Calculated properties

According to DFT (PBEsol), Co4Fe3Ni [P-4m2] has an atomic volume of 10.7 A^3/atom.
At the HSE06 hybrid DFT level, Ag8Sn [I4/mmm, No. 139] shows an atomic volume of 18.3 A^3/atom.
Experiment gives CsO4Br (I41/amd) a volume of 20.42 Å³/atom (diffraction). At the r2SCAN meta-GGA level, CsO4Br [I41/amd, No. 141] shows an atomic volume of 20.2 A^3/atom.
According to DFT (PBEsol), TlSbF6 [C2/m, No. 12] has an atomic volume of 19.4 A^3/atom.
At the DFT (PBEsol) level, Cs2LiSb [Cmcm] shows an atomic volume of 41.8 A^3/atom.
According to HSE06 hybrid DFT, SrLa2SnO6 [R3] has an atomic volume of 15.8 A^3/atom.
According to DFT (PBEsol), V2Se3 [Cm, No. 8] has an atomic volume of 17.8 A^3/atom.
According to DFT (PBEsol), Cd3NiAu2 [P4/mmm] has an atomic volume of 17.0 A^3/atom.
At the DFT (PBEsol) level, LiBC [P-6m2, No. 187] shows an atomic volume of 7.6 A^3/atom.
According to r2SCAN meta-GGA, CaIrPtSi2 [P4/nmm, No. 129] has an atomic volume of 17.0 A^3/atom.
At the HSE06 hybrid DFT level, Al4SeS3Te2 [Cm] shows an atomic volume of 26.4 A^3/atom.
According to DFT (PBEsol), YAgAl4Ge2 [R-3m] has an atomic volume of 19.5 A^3/atom.